Simulation summary

| crystal | space group | case | expt. | theory | result |
|---|---|---|---|---|---|
| Au3RbS2 | P-3m1 | - | - | r2SCAN+rVV10 | mass density 7.76 g/cm3; E_hull (compound itself excluded from the hull) -2 meV atom⁻¹; atomisation energy per atom 3.54 eV atom⁻¹ |
| ordered Ba0.5Sr0.5Sn2As2 | P-6m2 | treated as non-magnetic | - | DFT (r2SCAN) | E_f -0.60 eV atom⁻¹ |
| AcBiOTe2 | R-3m | - | - | r2SCAN+rVV10 | E_f -1.72 eV atom⁻¹ |
| CsGdPbS4 | P21 | - | - | r2SCAN+rVV10 | mass density 4.96 g/cm3; E_hull (compound itself excluded from the hull) 174 meV atom⁻¹; atomisation energy per atom 4.18 eV atom⁻¹ |
| silicon nitride (Si3N4) | P2/m | - | Si3N4 (P63/m): bulk modulus 270 GPa (equation of state); Si3N4 (phase not stated): shear modulus 123 GPa (isotropic average), Young's modulus 300 GPa (ceramic, hot pressed) | DFT (r2SCAN) | bulk modulus 172 GPa; shear modulus G 95 GPa; elastic modulus (E) 241 GPa |
| Ca2IN | R-3m | - | - | derived from diffusion Monte Carlo on cohesion (with LDA's fixed nodes, against r2SCAN+rVV10) | cohesive-energy reduction from diffusion quantum Monte Carlo 0.29 eV atom⁻¹ |
| B6Be2Ta | P63/mmc | - | - | DFT (r2SCAN) | mass density 5.98 g/cm3; atomisation energy per atom 5.96 eV atom⁻¹; density of states at the Fermi level 0.17 per eV per atom |
| ytterbia (Yb2O3) | R-3c | - | Yb2O3 (Ia-3): ordered moment 1.05 μB (for Yb, 1.25 K, site I) | DFT (r2SCAN) | maximum atomic magnetic moment μ_max 0.94 μB; magnetization 0.34 T; magnetic energy difference ΔE = E_other − E_FM (lowest-energy other order) 2 meV per magnetic atom |